Task: estimate the SevenNet-l3i5 (machine-learned potential) result for manganese silicide (Mn₂₃Si₆) in Fm3̄m, cubic (pressurized to 1.5 GPa).
Answer: bulk modulus 185 GPa

Q: What does r2SCAN give for Ba2AlSiP in P21/m?
A: The bulk modulus is 31 GPa.

Task: estimate the r2SCAN result for AgSbS in Pnma.
Answer: bulk modulus 47 GPa

When Cu (Fm-3m) is measured, the bulk modulus is 140 GPa (cold-drawn).
Task: estimate the PBEsol result for copper.
Answer: bulk modulus 166 GPa

Q: What does PBEsol give for magnesium tin chloride (MgSnCl₆) in P312, trigonal?
A: The bulk modulus is 35 GPa.

Task: estimate the MACE-MPA-0 (machine-learned potential) result for potassium lanthanum titanium oxide (KLaTi₂O₆) in P4/mmm, tetragonal.
Answer: bulk modulus 181 GPa

Experimentally, AgSbTe2 (rocksalt (B1), disordered Ag/Sb, Fm-3m) has a bulk modulus of 45 GPa (powder, 300 K, high-pressure X-ray diffraction).
Q: What does r2SCAN give for silver antimony ditelluride in Cmmm, orthorhombic?
A: The bulk modulus is 54 GPa.

Experimentally, Ni3Al (Pm-3m) has a bulk modulus of 174 GPa.
Task: estimate the r2SCAN result for Ni3Al in I4/mmm.
Answer: bulk modulus 202 GPa

Q: What does MACE-MPA-0 (machine-learned potential) give for CuHgTlTe3 in Cm (on the lattice of CuHgInTe3)?
A: The bulk modulus is 40 GPa.

Task: estimate the HSE06 result for Cs2LiBiCl6 in Fm-3m (on the lattice of Cs2LiInCl6).
Answer: bulk modulus 30 GPa

Task: estimate the BEEF-vdW result for Fe3CuO in Pm-3m.
Answer: bulk modulus 154 GPa

Task: estimate the SevenNet-0+D3(BJ) (machine-learned potential) result for Br4 K1 Sb1 in C2/m, monoclinic.
Answer: bulk modulus 15 GPa

Task: estimate the SevenNet-l3i5 (machine-learned potential) result for the Sc-Co-Pb compound Sc₅Co₄Pb in P4/mmm, tetragonal.
Answer: bulk modulus 103 GPa

Q: What does PET-OMAD-S (machine-learned potential) give for ZrW2 in Fd-3m?
A: The bulk modulus is 209 GPa.

Task: estimate the optB88-vdW result for strontium selenide (SrSe₂) in C2/c, monoclinic.
Answer: bulk modulus 41 GPa

Task: estimate the PET-OMat-S (machine-learned potential) result for lithium manganese iridium oxide (LiMnIrO₆) in P3̄1c, trigonal.
Answer: bulk modulus 57 GPa